DFT results

With optPBE-vdW, we obtain for zinc-blende HgTe a volume of 37.4 Å3/atom. When it is measured, the volume is 33.50 Å³/atom (diffraction).
Calculations on Al<sub>4</sub>GaPSb<sub>4</sub> (space group R3m, rhombohedral) with WC (remark: doubtful: it includes the strain energy of another functional's geometry) yield an E<sub>f</sub> of -0.19 eV per atom.